Computed values

Y<sub>3</sub>Se<sub>2</sub> [#166]
functional: DFT-PBEsol
atomic volume: 25.5 Å3/atom

RbTlCdSe<sub>2</sub> [#12]
functional: DFT-PBEsol
atomic volume: 32.8 Å3/atom

pyrite-type iridium oxide
functional: DFT-PBEsol
atomic volume: 9.6 Å3/atom
lab value: IrO2 (P42/mnm): volume 10.68 Å³/atom (diffraction)

In<sub>2</sub>PAs [#26]
functional: hybrid DFT (HSE06)
atomic volume: 27.0 Å3/atom

orthorhombic platinum silicide
functional: rMS-RPBEl
atomic volume: 14.9 Å3/atom
lab value: volume 14.79 Å³/atom (diffraction)

silicon monosulfide [#36]
functional: rVV10
atomic volume: 22.3 Å3/atom

YIrSn [#62]
functional: DFT (r2SCAN)
atomic volume: 21.2 Å3/atom

iridium diboride [#59]
functional: DFT-PBEsol
atomic volume: 9.4 Å3/atom

AuAg2In2 [Fmm2]
functional: DFT-PBEsol
atomic volume: 19.3 Å3/atom

lutetium pyrosilicate [#14]
functional: DFT-PBEsol
atomic volume: 12.4 Å3/atom
lab value: Lu2Si2O7 (C2/m): volume 12.51 Å³/atom (293 K, diffraction)

PbSn<sub>3</sub>Te<sub>2</sub>Se<sub>2</sub> [#65]
functional: DFT (r2SCAN)
atomic volume: 30.6 Å3/atom

V2Ru [Cmcm]
functional: DFT-PBEsol
atomic volume: 13.0 Å3/atom

In<sub>8</sub>GaSi [#1]
functional: DFT-PBEsol
atomic volume: 24.0 Å3/atom

Ag3Cu2Al2 [R3m]
functional: PET-MAD-S 1.6 (machine-learned potential)
atomic volume: 15.2 Å3/atom

Zr<sub>4</sub>CuAu<sub>3</sub>AlGa<sub>3</sub> [#160]
functional: r²SCAN+SOC
atomic volume: 19.8 Å3/atom

Mg<sub>2</sub>Zn<sub>4</sub>S<sub>5</sub>Te [#8]
functional: MACE-MPA-0 (machine-learned potential)
atomic volume: 22.7 Å3/atom

Pt<sub>2</sub>Co<sub>3</sub>Cu<sub>3</sub> [#21]
functional: mBEEF
remark: doubtful: the cell isn't fully relaxed
atomic volume: 12.4 Å3/atom

NaLi<sub>2</sub>AgIn<sub>2</sub>Ga<sub>2</sub>S<sub>8</sub> [#5]
functional: DFT (r2SCAN)
atomic volume: 22.8 Å3/atom

Sc4InGa [Amm2]
functional: DFT (r2SCAN)
atomic volume: 21.7 Å3/atom

TaTi<sub>2</sub>Cr<sub>3</sub>P<sub>3</sub> [#38]
functional: PET-OMat-S (machine-learned potential)
atomic volume: 12.9 Å3/atom

Ta2NbW9 [Immm]
functional: PET-MAD-S 1.6 (machine-learned potential)
atomic volume: 16.4 Å3/atom

CaNi<sub>3</sub>PdGa<sub>6</sub> [#38]
functional: PET-OMat-S (machine-learned potential)
atomic volume: 15.7 Å3/atom

Ag3Cu2 [P-3m1]
functional: DFT-PBEsol
remark: doubtful
atomic volume: 16.0 Å3/atom

FrKCl<sub>2</sub> [#166]
functional: DFT-PBEsol
atomic volume: 36.5 Å3/atom

MgCd<sub>2</sub>HgTe<sub>4</sub> [#160]
functional: hybrid DFT (HSE06)
atomic volume: 34.9 Å3/atom

Nb<sub>12</sub>Ga<sub>6</sub>BC<sub>5</sub> [#162]
functional: DFT (r2SCAN)
atomic volume: 14.5 Å3/atom

Ga<sub>2</sub>Al<sub>3</sub>BAs<sub>6</sub> [#8]
functional: MACE-MPA-0 (machine-learned potential)
atomic volume: 21.9 Å3/atom

FeCo3 [I4/mmm]
functional: DFT (r2SCAN)
atomic volume: 11.1 Å3/atom

Sr<sub>2</sub>ScTiO<sub>6</sub> [#225]
functional: hybrid DFT (HSE06)
atomic volume: 12.8 Å3/atom

RbNaPtC<sub>6</sub>N<sub>6</sub> [#149]
functional: DFT-PBEsol
atomic volume: 19.8 Å3/atom

ScAg<sub>3</sub>AsPO<sub>8</sub> [#8]
functional: hybrid DFT (HSE06)
atomic volume: 13.2 Å3/atom

KRbAsOF<sub>5</sub> [#44]
functional: DFT (LDA)
atomic volume: 14.8 Å3/atom